According to PBE0, cubic tricesium antimonide has a theoretical Eg^dir of 2.315 eV. Experimentally, Cs3Sb (alloy, Fd-3m) has a band gap of 1.6 eV (300 K).

At the PBE level, tetragonal ordered Sc₀.₇₅Al₀.₂₅N (P4/mmm) shows a mean atomic volume of 10.9 Å³ per atom.